DFT results

- tetragonal Pb2ZrSnO6 in P4/mmm, tetragonal: PBE effective mass of electrons 0.30 mₑ
- orthorhombic Fe2HfSi2 in Pbcm, orthorhombic, -1.5% (100) biaxial strain: PBE N(E) within ~0.4 eV of EF 0.626 states/eV per atom, spin polarisation of the electronic states near the Fermi level -5.25 %, maximum site-projected spin moment 1.137 μB, average in-plane stress (tensile positive) -6.615 GPa
- rhombohedral Mg2TiGeO6 in R3, rhombohedral: rigid-ion Morse (force field) (remark: without LO-TO splitting) highest-frequency Γ mode without LO–TO splitting 831 1/cm
- B1 tantalum monocarbide, -3% (001) biaxial strain: PET-OMat-S (machine-learned potential) (remark: without LO-TO splitting) highest-frequency Γ mode without LO–TO splitting 615 1/cm
- rhombohedral MgAl2S2Se2 in R-3m, rhombohedral: LDA harmonic mean of the directional hole effective masses 0.906 mₑ
- PbSn4Te5 in I4/mmm, +1% biaxial strain in the (100) plane: PBEsol total energy per atom referenced to zero strain 1.779 meV/atom, average in-plane stress (tensile positive) 0.894 GPa
- monoclinic Ge3Sc2Se3Te3 in C2/m, monoclinic, at a pressure of 0.5 GPa: PBE calculated direct band gap 0.589 eV
- hcp palladium in P6_3/mmc, hexagonal: PBEsol wavenumber of the lowest-lying optical phonon at the Brillouin zone centre (negative if imaginary) 72.53 1/cm
- orthorhombic RuRhCo2Al4 in Pmm2, orthorhombic, +1.6% uniaxial deformation along [010]: PBE N(E) within ~0.4 eV of EF 0.393 states/eV per atom
- orthorhombic TiSi (titanium monosilicide) in Cmmm, orthorhombic, +2.25% (001) biaxial strain: PBEsol d_max from Ti to its first coordination shell 2.805 angstrom, out-of-plane strain normal to (001) -1.736 %
- trigonal AuBiS2 in P3m1, trigonal: PBEsol mean atomic volume 26 Å3/atom
- rhombohedral Cu3TeS3Cl in R3m, rhombohedral, +3% (0001) biaxial strain: PBEsol lattice parameter a 7.497 angstrom, cell length c 9.924 angstrom, ρ 4.639 g/cm^3, mean nearest-neighbour (NN) spacing 2.312 angstrom, smallest first-neighbour distance of chlorine 2.459 angstrom, d_max from Cl to its first coordination shell 2.459 angstrom; vs measured: unstrained Cu3TeS3Cl (R3m): a = 7.361, c = 10.401 Å (293 K, diffraction)
- tetragonal Sr2HfNbO6 in P4/mmm, tetragonal, at a pressure of 9 GPa: WC calculated band gap 0.0 eV
- wurtzite magnesia: revPBE elastic stiffness coefficient c33 128.8 GPa, elastic stiffness coefficient c44 56.55 GPa, ν (Hill average) 0.309, polycrystalline longitudinal sound velocity 7.989 km s⁻¹, vt (polycrystal) 4.200 km s⁻¹, Debye temperature (elastic) 602.7 K; vs measured: MgO (Fm-3m): longitudinal speed of sound 9.71 km/s (Voigt-Reuss-Hill average of measured elastic constants), Debye temperature 945 K (300 K, from elastic constants); MgO (cubic, Fm-3m): Poisson's ratio 0.18; MgO (rock salt, Fm-3m): transverse speed of sound 6.04 km/s (293 K, Hill average of single-crystal constants, resonance)
- α-sodium hydroxide in Cmcm, orthorhombic: PBE wavenumber of the lowest-lying optical phonon at the Brillouin zone centre (negative if imaginary) -146.1 1/cm
- trigonal ordered Sn0.75Ge0.25SSe in P-3m1, trigonal: vdW-DF mean atomic volume 27 Å3/atom
- L12 ScIn3: PBEsol K0 65 GPa
- L12 NbZn3 in Pm-3m: PET-OMAD-S (machine-learned potential) E_f -0.2 eV atom⁻¹
- orthorhombic ordered PbS0.25Se0.25Te0.5 in Fmmm, orthorhombic: GFN1-xTB (tight binding) mean atomic volume 27 Å3/atom
- MoSeTe, nanosheet, uniaxially strained by +3% along a shortest lattice vector: HSE06@PBE (remark: doubtful) electron affinity χ 3.2 eV
- rhombohedral RhPt in R-3m, rhombohedral, +3.38% shear deformation between [0001] and [11-20]: PET-OMat-S (machine-learned potential) total energy per atom referenced to zero strain 5.066 meV/atom, τ_shear 3.234 GPa
- tetragonal NbAg in P4/nmm, tetragonal: r2SCAN ρ 9.411 g/cm^3, mean nearest-neighbour (NN) spacing 2.827 angstrom, lattice parameter a 3.358 angstrom, cell length c 12.57 angstrom, average distance from the Ag site to its first coordination shell 2.958 angstrom
- orthorhombic Pb3HfNb2O9 in Cmmm, orthorhombic, +2% uniaxial deformation along [010]: SevenNet-0 (machine-learned potential) mean atomic volume 14 Å3/atom
- cubic LiLaTiNbO6 in F-43m, cubic: PBEsol ρ 5.312 g/cm^3, mean nearest-neighbour (NN) spacing 2.107 angstrom, lattice parameter a 7.821 angstrom, mean Li-site bond distance (CN = 12) 2.765 angstrom
- 4H-silicon carbide in P6_3mc, hexagonal, +1% (0001) biaxial strain: PBE wavenumber of the lowest-lying optical phonon at the Brillouin zone centre (negative if imaginary) 190.8 1/cm, mean electronic dielectric constant ε∞ 7.173; vs measured: unstrained SiC (4-layer polytype, P63mc): electronic permittivity 6.56 (in the basal plane, long-wavelength limit of Cauchy fit to measured indices)
- rhombohedral ordered OsGe0.25Si0.75 in R3, rhombohedral, +3% (11-20) biaxial strain: MACE-MPA-0 (machine-learned potential) mean atomic volume 15 Å3/atom
- cubic ordered PbSe0.25S0.75 in Pm-3m, cubic: PBEsol (remark: doubtful: the gap is so narrow that the bands may be crossed or inverted) calculated direct band gap 0.132 eV
- orthorhombic Fe7Co in Cmmm, orthorhombic: LDA N(E) within ~0.2 eV of EF 0.966 states/eV per atom, spin polarisation of the electronic states near the Fermi level 16.92 %, maximum site-projected spin moment 2.454 μB
- villiaumite (sodium fluoride): PBE ε(0) 5; vs measured: static permittivity 5.1 (NaCl structure, 300 K, 500 Hz to 20 MHz)
- cubic ordered Sc0.75Al0.25N in Pm-3m, cubic: PBE K0 203 GPa
- InGaS2 in P-6m2: PET-OMAD-S+D3(BJ) (machine-learned potential) mean atomic volume 22 Å3/atom
- β-MoB2 in R-3m: PBE ρ 7.098 g/cm^3, mean nearest-neighbour (NN) spacing 1.936 angstrom, lattice parameter a 3.016 angstrom, cell length c 20.95 angstrom, d_min(Mo–any atom) 2.217 angstrom; vs measured: density 7.12 g/cm³ (rhomb), a = 3.01 Å (synchrotron XRD at 0.3 GPa)